DFT results

In<sub>3</sub>MgSc<sub>12</sub> (No. 123) was studied in r2SCAN meta-GGA, where its volume equals 23.5 Å3/atom.
C5H8N2O2 (Pnma) was studied in r2SCAN+rVV10, where its volume equals 8.6 Å3/atom. In experiments on it, the volume is 9.17 Å³/atom (150 K, diffraction).
PbTlAsF<sub>6</sub> (No. 143) was studied in r2SCAN+rVV10, where its volume equals 16.0 Å3/atom.
Zn<sub>5</sub>NiSc<sub>6</sub> (No. 65) was studied in r2SCAN meta-GGA, where its volume equals 18.0 Å3/atom.
NpPtNi<sub>2</sub>O<sub>8</sub> (No. 65) was studied in r2SCAN+U, where its volume equals 11.2 Å3/atom.
KMgMnCl5 (C2/c) was studied in r2SCAN+U+rVV10, where its volume equals 25.9 Å3/atom.
skutterudite Ru<sub>4</sub>PrAs<sub>12</sub> was studied in r2SCAN meta-GGA, where its volume equals 18.3 Å3/atom.
Within r2SCAN meta-GGA, Os<sub>2</sub>TlLiO<sub>8</sub> (No. 12) is found to have a volume of 16.4 Å3/atom.